Computed values

We ran r²SCAN+D3(BJ) on AlPdV6 (#200) and found that its density of states within about 0.4 eV of the Fermi level is 1.249 states/eV per atom.

We ran vdW-DF2 on a (001) slab of SnTi2 (#139) (slab thickness = 13.5 Å) (remark: doubtful: it includes the strain energy of another functional's geometry) and found that its surface energy is 2.56 J/m².

When the Ge(Bi) defect (site 1 of 2) in bismuth tetroxide (#52) (1 out of 16) is calculated with SCAN+rVV10 (remark: doubtful: it includes the strain energy of another functional's geometry), the substitution energy is 0.45 eV.

We ran DFT (PBEsol) on a thin film exposing the (111) face of In2La6N (roughly 12 angstroms thick, using the ordered phase's crystallographic axes) and found that its lattice constant a is 7.137 Å, its mean distance to the nearest neighbour is 2.694 Å and its height between the outermost atoms is 8.729 Å.

When the neutral Va(Po) defect in β-polonium (32-atom supercell, referenced to the pure elements) is calculated with r2SCAN meta-GGA (remark: doubtful: it includes the strain energy of another functional's geometry), the defect formation energy is 0.40 eV.

When Ni substituting for Pt (10-fold site) in MoPt2Si3 (Pmc21) (1 in 8) is calculated with DFT (PBEsol), the substitution energy is 0.48 eV.

We ran r²SCANh on the neutral F(i) defect in manganese dioxide (#227) (24-atom simulation cell) (remark: not the ground state) and found that its calculated widest gap near the Fermi level is 1.847 eV, its calculated gap between filled and empty levels is 1.847 eV, its net spin moment of the cell is 25 μB and its largest spin moment on one atom is 2.798 μB. In experiments on undoped MnO2 (P42/mnm), the band gap is 0.26 eV (powder).

When a thin film exposing the (110) face of Ni2LiSi (ca. 10 Å thick, outermost lithium exchanged for cadmium) is calculated with r2SCAN meta-GGA, the density of states within about 0.2 eV of the Fermi level is 0.559 states/eV per atom.

We ran PBEsol+DMFT on NbFeGe2 (#129) and found that its largest lasting moment of a d shell in the paramagnet is 1.939 μB and its largest instantaneous moment of a d shell is 2.396 μB.

We ran HSE06+D3 on a two-dimensional crystal of Sb2STe2 (#10) (2-layer) and found that its cleavage energy is 0.25 J/m².

When a (110) slab of Sn4Au5Cu (#79) (slab thickness = 17.8 Å) is calculated with r²SCAN+SOC (remark: doubtful: it includes the strain energy of another functional's geometry), the surface energy is 0.55 J/m².

We ran rVV10 on a sheet of TeSe2 (C2) (1 layer) and found that its ionization potential is 5.53 eV.

When Bi2Se2Te (#160) is calculated with r²SCAN+D4, the mean electron mass is 0.16 electron masses.

When the neutral Va(Al) defect (8-fold site) in Al3Rh (#136) (32-atom simulation cell, Rh-rich chemical potentials) is calculated with rev-vdW-DF2 (remark: doubtful: it includes the strain energy of another functional's geometry), the defect formation energy is 0.94 eV.

When a (10-10) slab of In3IrCa3Ge2 (#189) (slab thickness = 6.3 Å) is calculated with optB88-vdW, the density of states within about 0.2 eV of the Fermi level is 0.850 states/eV per atom.

When the neutral Y(i) defect in Al3Zn2Y3 (#63) (48-atom simulation cell) is calculated with HSE06 hybrid DFT, the density of states within about 0.4 eV of the Fermi level is 0.516 states/eV per atom.